Calculated properties

- tellurium-I: PBE+D3(BJ) elastic constant C44 47.10 GPa, Poisson's ratio (Hill average) 0.231, longitudinal speed of sound in a polycrystal 3.209 km/s, transverse speed of sound in a polycrystal 1.897 km/s, elastic Debye temperature 196.9 K; vs measured: C44 = 30.94 GPa (single crystal), Poisson's ratio = 0.33 (hexagonal), longitudinal speed of sound = 2610 m/s, transverse speed of sound = 1.41 km/s (polycrystal, 98% dense, ultrasonic pulse-echo), Debye temperature = 153 K (low temperature limit)
- cinnabar-type mercury(II) selenide: PET-OMat-S (machine-learned potential) elastic constant C44 11.40 GPa, Poisson's ratio (Hill average) 0.215, longitudinal speed of sound in a polycrystal 1.718 km/s, transverse speed of sound in a polycrystal 1.035 km/s, elastic Debye temperature 110.5 K; vs measured: HgSe (F-43m): Poisson's ratio = 0.361 (isotropic average of measured elastic constants); HgSe (zincblende, F-43m): Debye temperature = 151 K (from elastic constants, low-temperature limit)
- Ni2InYO6 [R3]: PET-OMat-S (machine-learned potential) elastic constant C44 57.10 GPa, Poisson's ratio (Hill average) 0.290, longitudinal speed of sound in a polycrystal 5.389 km/s, transverse speed of sound in a polycrystal 2.929 km/s, elastic Debye temperature 434.4 K
- MnFe2CoGe2 [P3m1]: MACE-MPA-0 (machine-learned potential) elastic constant C44 59.45 GPa
- InYB2N4 [R3m]: PET-OMAD-S+D3(BJ) (machine-learned potential) elastic constant C44 25.09 GPa, Poisson's ratio (Hill average) 0.233, longitudinal speed of sound in a polycrystal 5.503 km/s, transverse speed of sound in a polycrystal 3.247 km/s, elastic Debye temperature 487.0 K
- PbGe2Te3 [P-3m1]: PET-MAD-S 1.6 (machine-learned potential) elastic constant C44 47.01 GPa, Poisson's ratio (Hill average) 0.231, longitudinal speed of sound in a polycrystal 3.455 km/s, transverse speed of sound in a polycrystal 2.043 km/s, elastic Debye temperature 218.3 K
- Ta2CSi [R-3m]: PET-MAD-S 1.6 (machine-learned potential) elastic constant C44 87.24 GPa, Poisson's ratio (Hill average) 0.326, longitudinal speed of sound in a polycrystal 5.094 km/s, transverse speed of sound in a polycrystal 2.591 km/s, elastic Debye temperature 360.9 K
- GeVCSn [P3m1]: PET-OMat-S (machine-learned potential) (remark: not the ground state) elastic constant C44 18.47 GPa
- Sr2Ge (distrontium germanide) [P6_3/mmc]: SevenNet-0 (machine-learned potential) elastic constant C44 14.20 GPa
- fcc elemental magnesium: r2SCAN meta-GGA elastic constant C44 29.71 GPa, Poisson's ratio (Hill average) 0.324, longitudinal speed of sound in a polycrystal 5.825 km/s, transverse speed of sound in a polycrystal 2.971 km/s, elastic Debye temperature 350.9 K; vs measured: Mg (P63/mmc): longitudinal speed of sound = 5790 m/s, or 5.79 km/s (ultrasonic), transverse speed of sound = 3.05 km/s (polycrystal, 295 K); Mg (hcp, P63/mmc): Poisson's ratio = 0.28 (298 K); Mg (phase not stated): Debye temperature = 320 K (100 to 300 K, calorimetric, chosen to fit specific heat at 100-300 K)
- Ga2TeS [P4/mmm]: PET-OMAD-S (machine-learned potential) elastic constant C44 23.40 GPa, Poisson's ratio (Hill average) 0.315, longitudinal speed of sound in a polycrystal 4.101 km/s, transverse speed of sound in a polycrystal 2.130 km/s, elastic Debye temperature 256.1 K
- GaAlSc2P4 [P3m1]: MACE-MPA-0 (machine-learned potential) elastic constant C44 14.29 GPa, Poisson's ratio (Hill average) 0.358, longitudinal speed of sound in a polycrystal 5.884 km/s, transverse speed of sound in a polycrystal 2.769 km/s, elastic Debye temperature 323.5 K